DFT results

As measured, BeAl2O4 (Pnma) has a volume of 8.16 Å³/atom (diffraction). With AM05, we obtain for BeAl2O4 (beryllium aluminum oxide) (Pnma) a V/N of 8.2 Å^3/atom.
With hybrid DFT (HSE06), we obtain for L12 TaRh3 a ΔEf of -0.81 eV/atom.